GGA-PBEsol predicts that NiPtZr2Si4 [Pm, monoclinic] (biaxial ε∥ = +1.5%, (100) plane) has a density of states N(E) averaged over approximately EF ± 0.2 eV of 0.541 states/eV per atom, a strain energy of 4.550 meV/atom and an average of the two in-plane principal stresses (tension taken as positive) of 3.186 GPa.
PET-OMAD-S+D3(BJ) (machine-learned potential) gives Zn2GeO4 [R-3] (-2% uniaxial strain along [0001]) a strain energy of 2.572 meV/atom and a stress along the uniaxial loading direction (positive for tension) of -3.108 GPa.
GGA-PBEsol predicts that CeCu2Si2 [I4/mmm] (at 12 GPa) (remark: without LO-TO splitting) has a highest Γ-point phonon frequency of 497 1/cm.
WC predicts that AuBGeS4 [I-4] (remark: doubtful: it includes the strain energy of another functional's geometry) has an enthalpy of formation of -0.26 eV atom⁻¹.
BEEF-vdW predicts that Ni5CuAl4 [P4/mmm] has a calculated band-gap energy of 0.00 eV.
r²SCAN gives NbNi6Ge6 [P6/mmm] (remark: without LO-TO splitting) a highest Γ-point phonon frequency of 354 1/cm.
HSE06+BSE gives NbAlPb2O6 [Fm-3m, cubic] (+1.2% [110] uniaxial strain) a refractive index at 589 nm including excitonic effects of 2.630.
SCAN gives kesterite Cu2CdGeSe4 [I-4, tetragonal] a mean atomic volume of 23.1 A^3/atom.
r²SCAN gives BeCd6Se5Te2 [R3m] an enthalpy of formation of -0.67 eV atom⁻¹.
HSE predicts that SnAg2BeSe4 [I-42m, tetragonal] (biaxial ε∥ = +1%, (001) plane) has a calculated band-gap energy of 0.70 eV.
GGA-PBEsol predicts that WCuAl [Imma] (remark: doubtful: two programs disagree under PBEsol) has a density of states N(E) averaged over approximately EF ± 0.2 eV of 0.335 states/eV per atom.
BEEF-vdW gives LaOsAl4 [Pmma] (+2.4% biaxial strain in the (010) plane) a mean atomic volume of 20.1 A^3/atom.
r²SCAN gives Cd3HgS3Te [P3m1, trigonal] a stiffness matrix element C44 of 12.38 GPa, a VRH Poisson's ratio of 0.371, an aggregate compressional wave velocity VP of 3.591 km/s, a polycrystalline shear wave velocity of 1.625 km/s and a Debye temperature ΘD from the average sound velocity of 179.8 K.
LDA gives Ir6NbTa [P-6m2, hexagonal] (biaxial ε∥ = +3%, (0001) plane) a calculated band-gap energy of 0.00 eV.
GGA-PBEsol predicts that ScGeIO6 [P312, trigonal] (remark: doubtful: two programs disagree under PBEsol) has an enthalpy of formation of -1.29 eV atom⁻¹.
GGA-PBEsol gives Pb7Se3Te4 [R-3m, rhombohedral] (+1.6% [0001] uniaxial strain) a harmonic average of the effective mass of holes over crystal directions of 0.104 m_0, a strain energy of 1.051 meV/atom and a stress along the uniaxial loading direction (positive for tension) of 0.695 GPa.
r2SCAN-L gives C18H10F2N2Se4 [P-1, triclinic] (remark: doubtful: it includes the strain energy of another functional's geometry) an enthalpy of formation of -0.09 eV atom⁻¹.
r²SCAN gives TiNb4C3 [P63/mmc, hexagonal] (at 4 GPa) an a of 3.114 Å, a lattice constant c of 24.89 Å, a mass per unit volume of 7.238 g/cm^3, a mean NN distance of 2.290 Å, a shortest Nb nearest-neighbour distance of 2.162 Å and a longest Nb–X distance (X = first-shell neighbor) of 2.233 Å.
r²SCAN predicts that Sr2CuWO6 (strontium copper tungstate) [I4/m, tetragonal] (biaxial ε∥ = +1.5%, (100) plane) has a lattice constant c of 8.733 Å, a mass per unit volume of 6.763 g/cm^3, a mean NN distance of 2.078 Å, a shortest Sr nearest-neighbour distance of 2.657 Å, a longest Sr–X distance (X = first-shell neighbor) of 2.745 Å and a strain perpendicular to the (100) plane of -1.056 %. Experimentally, unstrained Sr2CuWO6 (I4/m) has a = 5.429, c = 8.416 Å (300 K, neutron powder diffraction).
LDA gives GaY2CaO [P4/mmm, tetragonal] a mean atomic volume of 19.5 A^3/atom.
r²SCAN predicts that NiBa2F6 [P-3m1, trigonal] has a largest atomic spin magnetic moment of 1.745 μ_B. Measurements on NiBa2F6 (tetragonal, I4/mmm) find an ordered moment of 1.9 μB (for Ni, 4.2 K).
HSE predicts that MnAu3Ga [P21/m] has a mean atomic volume of 16.9 A^3/atom.
PET-MAD-S 1.6 (machine-learned potential) predicts that Na9NTe3 [Pm-3m] (remark: without LO-TO splitting) has a highest Γ-point phonon frequency of 289 1/cm.
r²SCAN gives Pd9CrTa2 [P4/mmm, tetragonal] a density of states N(E) averaged over approximately EF ± 0.4 eV of 0.401 states/eV per atom, a spin polarization ratio near the Fermi energy of 43.16 % and a largest atomic spin magnetic moment of 3.840 μ_B.
HSE gives GaAuK2F6 [C2/m, monoclinic] a calculated smallest direct gap of 4.964 eV.
GGA-PBEsol predicts that Ti4NiRh [P4/mmm] has a reflectance (589 nm) of 64.17 %, a n at 589 nm of 3.328, an extinction coefficient at 589 nm of 4.292, a n at 193 nm of 0.871 and an extinction coefficient at 193 nm of 2.384.
SevenNet-l3i5 (machine-learned potential) gives Sn2Ag6Ca [P4/mmm, tetragonal] (remark: doubtful: it relaxed to a cell whose proportions differ from the given one's by over 8%) a bulk elastic modulus of 59 GPa.
r2SCAN+SOC gives MnTiTe4 [C2/m, monoclinic] a density of states N(E) averaged over approximately EF ± 0.2 eV of 0.396 states/eV per atom, a largest atomic spin magnetic moment of 3.707 μ_B and a maximum absolute local orbital moment of 0.058 μ_B.
HSE gives BiCu2LaO2Se2 [Cmm2, orthorhombic] a calculated band-gap energy of 1.88 eV.
GGA-PBEsol predicts that VNa2CsO4 [I-42m, tetragonal] has a calculated smallest direct gap of 3.696 eV.
r²SCAN predicts that GaInLi2Se4 [I-42m, tetragonal] has an enthalpy of formation of -0.90 eV atom⁻¹.
GGA-PBEsol predicts that ZrSiC2 [P-4m2, tetragonal] has a mean atomic volume of 13.1 A^3/atom.